r²SCAN predicts that Hf3Fe4Ge4 (Immm) has a volume per atom of 15.4 Å3/atom.
r²SCAN gives Cu2BeSiTe4 (P-42m) a volume per atom of 25.1 Å3/atom.
Measurements on TiCl4 (P21/c) find a volume of 29.62 Å³/atom (150 K, diffraction). GGA-PBE gives TiCl4 (I-42m) (no spin) a volume per atom of 42.3 Å3/atom.
r²SCAN predicts that NaMgBi (F-43m) has a volume per atom of 29.6 Å3/atom.
r2SCAN+rVV10 predicts that CNBr (Pmmn) has a volume per atom of 21.2 Å3/atom.
HSE06+D3 gives Bi2Ge2TeSe4 (P-3m1) a volume per atom of 25.4 Å3/atom.
r²SCAN predicts that LiBe3AlO5 (R3m) has a volume per atom of 7.3 Å3/atom.
r²SCAN gives Mg2Zr (I4/mmm) a volume per atom of 22.3 Å3/atom.